* TiNbCu₄Al₂ in No. 25: GAM average volume per atom 14.4 Å³ per atom
* Ca₂AuMg in No. 123: r2SCAN+SOC average volume per atom 26.0 Å³ per atom
* BaCaSn2O6 in Imm2: SevenNet-0+D3(BJ) (machine-learned potential) average volume per atom 13.7 Å³ per atom
* WTiSe₃Te in No. 156: r2SCAN+rVV10 average volume per atom 22.5 Å³ per atom
* Y2MoO6 in I-42m: TM average volume per atom 14.2 Å³ per atom [measured: Y2MoO6 (C2/c): volume = 12.70 Å³/atom (diffraction)]
* Ag₂Zn₂AlGaTe₆ in No. 1, pressure: 3 GPa: PBEsol average volume per atom 27.7 Å³ per atom
* Ta2RuAl3 in R-3m: N12 average volume per atom 15.0 Å³ per atom
* Zr₂VTiSi₄ in No. 6: MACE-MPA-0 (machine-learned potential) average volume per atom 15.9 Å³ per atom
* Cl in No. 87: LDA average volume per atom 25.2 Å³ per atom [measured: Cl (Cmce): volume = 27.53 Å³/atom (22 K, diffraction)]
* Pb2CaSnTe4 in P2/m: PBEsol average volume per atom 32.5 Å³ per atom
* Mo₂TiSi₃ in No. 38, -0.75% axial strain in the [010] direction: HSE06 average volume per atom 14.0 Å³ per atom
* Zr₃Mo in No. 129: LDA average volume per atom 19.6 Å³ per atom
* Nb₂Ga in No. 139: PBEsol average volume per atom 16.7 Å³ per atom
* Nb₃TiC₂Ge₂ in No. 156: PET-OMat-S (machine-learned potential) average volume per atom 14.3 Å³ per atom
* Sn₂PbSi in No. 187: r²SCAN average volume per atom 32.5 Å³ per atom
* Ag₃Co in No. 139: r²SCAN (remark: not the ground state) average volume per atom 16.0 Å³ per atom
* AgAlS₂ in No. 156: PET-MAD-S 1.6 (machine-learned potential) average volume per atom 18.4 Å³ per atom [measured: volume = 18.14 Å³/atom (diffraction)]
* MgGeTe₂ in No. 166: r²SCAN average volume per atom 26.8 Å³ per atom
* MgLaAl₂ in No. 123: PBEsol average volume per atom 23.0 Å³ per atom
* CaAuH3 in R3m: r2SCAN+rVV10 average volume per atom 12.4 Å³ per atom
* LiSrP in No. 187, (11-20)-plane biaxial strain: +1.2%: SG4 average volume per atom 22.3 Å³ per atom
* PtPdSi₄ in No. 123, pressure: 15 GPa: LDA average volume per atom 14.4 Å³ per atom
* In₂PbBr₂I₂ in No. 12: r²SCAN average volume per atom 39.1 Å³ per atom
* Ge3Si6C in Cm, +3% uniaxial strain along [001]: r2SCAN+rVV10 average volume per atom 19.1 Å³ per atom
* NaSc₂BiO₆ in No. 146, pressure: 16 GPa: PBEsol average volume per atom 11.4 Å³ per atom
* Hf₃ZrO₈ in No. 12: LDA average volume per atom 12.2 Å³ per atom
* Sc₂PSb in No. 123: HSE06 average volume per atom 22.1 Å³ per atom
* PdIn in No. 194: LDA average volume per atom 19.1 Å³ per atom
* Cs₂BaSrBi₂ in No. 115: r²SCAN average volume per atom 53.2 Å³ per atom
* alpha-RbN3 in I4/mcm: r²SCAN average volume per atom 18.6 Å³ per atom
* MgBe₂P₂ in No. 164: HSE06 average volume per atom 14.1 Å³ per atom
* beta-HfMo2O8 in C2/c, +2% biaxial strain in the (001) plane: PET-MAD-S 1.6 (machine-learned potential) average volume per atom 13.2 Å³ per atom